Experiment gives Si0.5Ge0.5 (diamond-type random alloy, Fd-3m) a highest zone-centre phonon of 490 cm⁻¹ (film, 300 K, Raman scattering). With GFN1-xTB (tight binding), we obtain for ordered Si0.5Ge0.5 in P3m1 (+1.5% (0001) biaxial strain) (remark: without LO-TO splitting) a highest Γ-point phonon frequency of 381 cm⁻¹.

Calculations on Zr3Si5C8 in P3m1 (-1% uniaxial deformation along [0001]) with DFT-r2SCAN yield a hole effective mass (harmonic mean over directions) of 0.391 m_0.

Calculations on Pt2Si3C3Sn2 in P3m1 (+1.2% (11-20) biaxial strain) with optB86b-vdW yield a calculated VBM–CBM gap of 0.0 eV.

Experimentally, SiC (α, wurtzite, P63mc) has an electron mass of 0.6 m_e. Calculations on 8H-SiC in P63mc with DFT-PBE yield an electron effective mass m* of 0.38 m_0.

Calculations on Ta3Ge5 in Pmmm with revTPSS yield a DOS within ~0.2 eV of EF of 0.450 states/eV per atom.

Calculations on Ga2NCl in P-6m2 (at p = 2 GPa) with rev-vdW-DF2 yield a unit cell dimension a of 3.232 angstrom, a c of 16.68 angstrom, a ρ of 4.159 g/cm3, a mean nearest-neighbour distance of 2.209 angstrom, a minimum first-shell distance around Cl of 2.552 angstrom and a longest Cl–X distance (X = first-shell neighbor) of 2.552 angstrom.

With DFT-PBEsol, we obtain for crednerite CuMnO2 a magnetization M of 1.0 Bohr magnetons per atom.

Calculations on LiAlI4 in P-4m2 with r2SCAN+rVV10 yield an electron effective mass m* of 0.21 m_0.

Calculations on a two-dimensional crystal of Au2Te2Se with LDA (VWN) (remark: doubtful) yield a DOS within ~0.2 eV of EF of 0.533 states/eV per atom.

Calculations on CsCd4P3 in R-3m with PET-OMat-S (machine-learned potential) yield a single-crystal elastic constant C44 of 17.79 GPa, a Hill-averaged Poisson ratio of 0.259, a polycrystalline P-wave velocity of 3.497 km/s, a transverse wave speed cT in a polycrystalline solid of 1.993 km/s and a θD from elastic constants of 219.9 K.

With PBE+D3(BJ), we obtain for CdZnSSe in P3m1 (remark: without LO-TO splitting) a highest Γ-point phonon frequency of 300 cm⁻¹.

With WC, we obtain for HfTaSi in Amm2 (+3% uniaxial deformation along [010]) a DOS within ~0.2 eV of EF of 0.734 states/eV per atom.

With DFT-PBE, we obtain for ordered In0.5Ga1.5O3 in R3 (-1.2% uniaxial deformation along [0001]) an E(ε) − E(0) of 1.118 meV per atom and a uniaxial normal stress (compression negative) of -2.735 GPa.

With DFT-PBEsol, we obtain for a two-dimensional crystal of HfVS4 (ΔL/L0 = +1.6% along the in-plane direction orthogonal to a shortest lattice vector, other dimensions clamped) a work function φ of 5.8 eV.

With GFN1-xTB (tight binding), we obtain for CaF2-type CoSi2 (remark: without LO-TO splitting) a highest Γ-point phonon frequency of 336 cm⁻¹.

Calculations on Ni3Zn3GaSb in Amm2 (-1.2% (001) biaxial strain) with WC yield a DOS within ~0.2 eV of EF of 0.427 states/eV per atom.

With PBE+U, we obtain for Gd2FeGa7 in P4mm a ΔHf of -0.4 eV/atom.

Calculations on ordered Sn0.25Si0.25Ge0.5 in R3m with DFT-PBEsol yield a ΔHf of 0.1 eV/atom.

Calculations on BeSeO4 in I-4 (on the lattice of BeSO4) with DFT-PBEsol yield a wavenumber of the lowest-lying optical phonon at the Brillouin zone centre (negative if imaginary) of 190.7 cm⁻¹.

With PBE+D3(BJ), we obtain for SnReS3Se in P3m1 (+1.2% uniaxial deformation along [0001]) a unit cell dimension a of 3.434 angstrom, a c of 11.98 angstrom, a ρ of 6.513 g/cm3, a mean nearest-neighbour distance of 2.520 angstrom, a minimum first-shell distance around Sn of 2.566 angstrom and a longest Sn–X distance (X = first-shell neighbor) of 2.699 angstrom.

As measured, unstrained InN (P63mc) has a band gap of 0.7 eV (300 K, direct). Calculations on w-InN (+1.2% (0001) biaxial strain) with DFT-PBEsol (remark: doubtful: the gap is so narrow that the bands may be crossed or inverted) yield a calculated Eg^dir of 0.037 eV.

Calculations on H in I4/mmm (+2.4% uniaxial strain along [001]) with r2SCAN+D3(BJ) (remark: doubtful: it relaxed to a cell whose proportions differ from the given one's by over 8%) yield an E(ε) − E(0) of -0.358 meV per atom and a uniaxial normal stress (compression negative) of 0.049 GPa.

Calculations on Ba2BiNbO6 in P4/mmm with DFT-PBE yield a DOS within ~0.2 eV of EF of 0.116 states/eV per atom, a G_Hill of 58.07 GPa, an E_VRH of 148.2 GPa, a single-crystal elastic constant C11 of 227.4 GPa, a single-crystal elastic constant C12 of 66.56 GPa and a single-crystal elastic constant C13 of 49.64 GPa.

Calculations on InAgSe in P4/mmm with DFT-PBE yield a ΔHf of 0.1 eV/atom.

Calculations on Pt2PdNiSi4 in Pm (-1% (010) biaxial strain) with DFT (LDA) yield a V/N of 14 A^3/atom.

Calculations on In4GaN3As2 in R3m (at p = 10 GPa) with DFT-PBE (remark: doubtful: the cell's symmetry or starting geometry may have kept it from a lower structure) yield a (V − V0)/V0 of -10.02 %.

Calculations on PbIn2ZrO6 in R32 with DFT-PBE yield a hole effective mass (harmonic mean over directions) of 2.117 m_0.

With DFT-PBEsol, we obtain for ScNbPt2 in Amm2 a ΔHf of -0.8 eV/atom.

With DFT-r2SCAN, we obtain for a two-dimensional crystal of ordered Hf0.5Zr0.5S2 (biaxial in-plane strain ε = +6%) an electron affinity χ of 5.0 eV.

Calculations on CdHgCu2S4 in P3m1 with DFT-HSE06 yield a calculated VBM–CBM gap of 0.0 eV.

With MACE-MPA-0 (machine-learned potential), we obtain for ScAs in Fm-3m (at the lattice parameters of ScSb) an incompressibility of 32 GPa.

Calculations on NbMn2Al in Fm-3m (opposite spins on successive (111) layers) with DFT-PBE yield a ρ of 7.164 g/cm3 and a mean nearest-neighbour distance of 2.586 angstrom.